{"compound": "AcOCl", "space_group": "#129", "system": "(1 0 0)-oriented surface, t_film = 10.5 Å", "method": "MACE-MPA-0 (machine-learned potential)", "γ_surf [J/m^2]": 0.65}
{"compound": "Hf2PtSe3Te3", "system": "Br substituting for Se (site 2 of 3) in a sheet, 1 in 9", "method": "PET-MAD-S 1.6 (machine-learned potential)", "substitutional energy [eV]": -0.57}
{"compound": "Cu3Au-type Sc3In", "measured": "a = 4.46 Å", "method": "PBEsol", "unit-cell parameter a [Å]": 4.455}
{"compound": "Mg3Pt7", "space_group": "#12", "method": "TASK", "N(E) within ~0.2 eV of E_F [states/eV per atom]": 0.573}
{"compound": "NbIr2Rh", "space_group": "#123", "system": "neutral rhodium-on-iridium antisite defect, cell size N_atoms = 32", "method": "r²SCAN", "average displacement of first-nearest-neighbor atoms away from the defect site [Å]": 0.000, "greatest distance moved by any host atom [Å]": 0.006}
{"compound": "BaLaPd2P2", "space_group": "#164", "system": "(11-20)-oriented surface, t_film = 8.4 Å", "method": "HSE06", "work function [eV]": 3.57}
{"compound": "Li2NbF6", "space_group": "#162", "system": "(10-11)-oriented surface, t_film = 12.5 Å", "method": "r2SCAN+rVV10", "work function [eV]": 3.93}
{"compound": "BaGa", "space_group": "I4/mmm", "system": "(100) surface, 14.6 Å film", "method": "v2-sregTM", "work function [eV]": 3.23}